DFT results

monoclinic mercury selenide (HgSe) in C2; r2SCAN+D3(BJ); volume per atom 26.4 A^3/atom; vs experiment: HgSe (F-43m): volume = 28.07 Å³/atom (diffraction)
rhombohedral Ga2Al5As2Sb5 in R3m, neutral Al on the Sb site (AlSb) (site 2 of 5), 42-atom host supercell, chemical potentials taken from the elemental phases; LDA (remark: doubtful: it includes the strain energy of another functional's geometry); ΔEf 2.37 eV